Computed values

1. tetragonal YLa2Ga3 intermetallic (P4/mmm): OFR2 mean atomic volume 24.5 Å3/atom
2. monoclinic magnesium lead tin telluride (MgPb2SnTe4) (C2/m), at 3 GPa: HSE06 hybrid DFT mean atomic volume 30.0 Å3/atom
3. NaSc2BiO6 (R3), at 8 GPa: revPBE0+SOC mean atomic volume 12.2 Å3/atom
4. Mg3La (P63/mmc): SCAN+rVV10 mean atomic volume 27.1 Å3/atom; vs experiment: Mg3La (Fm-3m): volume = 26.16 Å³/atom (diffraction)
5. Ca2Li2SeTeF2 (P4mm): vdW-DF mean atomic volume 19.8 Å3/atom
6. tetragonal Ag2AuTlTiS4 (P-42m): PET-OMat-S (machine-learned potential) mean atomic volume 26.2 Å3/atom
7. monoclinic Bi2Sb2SSeTe4 (Cm): PBEsol+D3(BJ) mean atomic volume 28.8 Å3/atom
8. tetragonal ZrPd2Au intermetallic (I4/mmm), at 20 GPa: r²SCAN+SOC mean atomic volume 15.3 Å3/atom
9. 2H-BaNiO3 (P6_3/mmc), -1.5% isotropic strain within the (10-10) plane: vdW-DF-C09 mean atomic volume 12.6 Å3/atom; vs experiment: unstrained BaNiO3 (P63/mmc): volume = 13.20 Å³/atom (diffraction)
10. monoclinic strontium yttrium scandium telluride (SrYScTe4) (P2/m): r2SCAN meta-GGA mean atomic volume 36.1 Å3/atom
11. rhombohedral Cd3ZnS2Te2 (R3m): PET-OMAD-S (machine-learned potential) mean atomic volume 27.7 Å3/atom
12. rhombohedral cesium copper bismuth chloride (CsCu2BiCl6) (R-3), at 1 GPa: MACE-MPA-0+D3(BJ) (machine-learned potential) mean atomic volume 31.0 Å3/atom
13. In2AlBSb4 (Amm2): DFT (PBEsol) mean atomic volume 28.6 Å3/atom
14. monoclinic Mg8SeSTe6 (Pm): DFT-LDA mean atomic volume 30.0 Å3/atom
15. ReMoB2 (Amm2): PET-OMat-S (machine-learned potential) mean atomic volume 10.3 Å3/atom
16. PtI2Br2 (P2/m): DFT-LDA mean atomic volume 27.4 Å3/atom
17. tetragonal strontium platinum gallium germanide (Sr2Pt2GaGe) (P4mm): SevenNet-l3i5 (machine-learned potential) (remark: doubtful: it relaxed to a cell whose proportions differ from the given one's by over 8%) mean atomic volume 25.8 Å3/atom
18. rock-salt InN (Fm-3m), -3% uniaxial strain along [110]: GFN1-xTB (tight binding) mean atomic volume 14.2 Å3/atom; vs experiment: unstrained InN (P63mc): volume = 15.39 Å³/atom (diffraction)
19. Fe5Co3 (R32): DFT (PBEsol) mean atomic volume 11.1 Å3/atom
20. orthorhombic tantalum tungsten molybdenum nitride (TaWMo2N4) (Amm2): PET-OMat-S (machine-learned potential) mean atomic volume 10.4 Å3/atom
21. tetragonal V7Cr intermetallic (I4/mmm), +1.5% isotropic strain within the (001) plane: PET-MAD-S 1.6 (machine-learned potential) mean atomic volume 13.3 Å3/atom
22. Sc2MgO4 (R3m): SCAN+rVV10 mean atomic volume 12.1 Å3/atom
23. Zr4NiCo (I422): mBEEF mean atomic volume 17.9 Å3/atom
24. Al2Si2S5O (Cm): vdW-DF3-opt1 mean atomic volume 17.6 Å3/atom